{"formula": "paraguanajuatite (Bi2Se3)", "xc": "rVV10", "formation energy [eV per atom]": -0.38, "observed": "formation enthalpy = -145.5 kJ/mol (298.15 K)"}
{"formula": "MnP-type PdGe", "xc": "HSE06+D3", "formation energy [eV per atom]": -0.59}
{"formula": "δ-Ni2Si", "xc": "PET-OMat (a learned potential that was trained on PBE), at its own relaxed structure and not DFT's", "formation energy [eV per atom]": -0.55, "observed": "formation enthalpy = -0.4861 eV/atom (298 K)"}
{"formula": "Ba3ThSe7", "sg": "No. 44", "xc": "BEEF-vdW", "formation energy [eV per atom]": -1.70}
{"formula": "half-Heusler HfNiSn", "sg": "F-43m", "xc": "DFT-LDA", "formation energy [eV per atom]": -0.71}
{"formula": "WCl4", "sg": "No. 12", "xc": "r²SCAN", "formation energy [eV per atom]": -1.04, "observed": "formation enthalpy = -443 kJ/mol (298 K)"}
{"formula": "Ba3V2O8", "sg": "No. 166", "xc": "PBE+U", "formation energy [eV per atom]": -3.03}
{"formula": "BaCrO4", "sg": "Pnma", "xc": "GGA-PBE", "formation energy [eV per atom]": -2.45, "observed": "formation enthalpy = -1428 kJ/mol (298 K)"}
{"formula": "Nd10OSe14", "sg": "No. 142", "xc": "revPBE+D3", "formation energy [eV per atom]": -2.06}
{"formula": "layered LiCoO2", "xc": "r2SCAN+D4", "formation energy [eV per atom]": -1.78, "observed": "formation enthalpy = -679.6 kJ/mol (powder, 300 K)"}
{"formula": "Cu2SnS3", "sg": "No. 9", "xc": "r²SCAN", "formation energy [eV per atom]": -0.42, "observed": "formation enthalpy = -264 kJ/mol (from its formation enthalpy from sulphides)"}
{"formula": "A15 Mo3Al", "xc": "B3LYP", "formation energy [eV per atom]": -0.26}
{"formula": "cubic BAs", "sg": "No. 216", "xc": "GGA-PBE", "formation energy [eV per atom]": -0.03}
{"formula": "LuSi", "sg": "No. 63", "xc": "r2SCAN+rVV10", "formation energy [eV per atom]": -0.88}
{"formula": "Sn2Ta2O7", "sg": "No. 227", "xc": "r2SCAN+D4", "formation energy [eV per atom]": -2.41}
{"formula": "plattnerite (PbO2)", "xc": "r2SCAN, corrected for spin-orbit coupling", "formation energy [eV per atom]": -0.88, "observed": "formation enthalpy = -270.1 kJ/mol, or -0.9331 eV/atom (298 K)"}
{"formula": "ScSI", "sg": "No. 59", "xc": "SCAN", "formation energy [eV per atom]": -1.86}
{"formula": "rock-salt CaO", "sg": "No. 225", "xc": "RPBE", "formation energy [eV per atom]": -2.76, "observed": "formation enthalpy = -635.5 kJ/mol (NaCl type)"}
{"formula": "cubic Laves phase YbAl2", "xc": "MS2", "formation energy [eV per atom]": -0.47}
{"formula": "Na2B8O13", "sg": "No. 14", "xc": "PET-MAD (a learned potential that was trained on r2SCAN), at its own relaxed structure and not DFT's", "formation energy [eV per atom]": -2.58, "observed": "formation enthalpy = -1413.2 kcal/mol (298 K)"}
{"formula": "gamma-CuBr", "xc": "revTPSS", "formation energy [eV per atom]": -0.06, "observed": "formation enthalpy = -106 kJ/mol, or -0.547 eV per atom (at 298 K, by solution calorimetry)"}
{"formula": "C15 NdPt2", "xc": "r2SCAN+D3", "formation energy [eV per atom]": -1.14, "observed": "formation enthalpy = -293.8 kJ/mol, or -1.015 eV/atom (powder, direct synthesis calorimetry)"}
{"formula": "CoNb2O6", "sg": "No. 60", "xc": "r2SCAN+rVV10", "formation energy [eV per atom]": -2.59}
{"formula": "tetragonal TlSe", "sg": "No. 140", "xc": "HSE", "formation energy [eV per atom]": -0.33, "observed": "formation enthalpy = -61 kJ/mol (α, 298.15 K, electrochemical cell)"}
{"formula": "celestine (SrSO4)", "sg": "Pnma", "xc": "revTPSS", "formation energy [eV per atom]": -2.22, "observed": "formation enthalpy = -345 kcal/mol (298 K)"}
{"formula": "Cs2Ag2TiS4", "sg": "P42/mcm", "xc": "r2SCAN0", "formation energy [eV per atom]": -1.26}
{"formula": "B1 SrTe", "xc": "r2SCAN+D4", "formation energy [eV per atom]": -2.04}
{"formula": "Tl2O", "sg": "R-3m", "xc": "r²SCAN", "formation energy [eV per atom]": -0.66, "observed": "formation enthalpy = -0.618 eV/atom (298 K)"}
{"formula": "C1b MnPtSn", "xc": "vdW-DF2", "formation energy [eV per atom]": -0.28}
{"formula": "BaSn2S5", "sg": "Pccn", "xc": "GGA-PBE", "formation energy [eV per atom]": -0.85}
{"formula": "BaLa2In2S7", "sg": "Pbam", "xc": "r²SCAN", "formation energy [eV per atom]": -1.84}
{"formula": "chalcopyrite ZnSnAs2", "sg": "No. 122", "xc": "HSE06, corrected for spin-orbit coupling", "formation energy [eV per atom]": -0.25, "observed": "formation enthalpy = -58.6 kJ/mol"}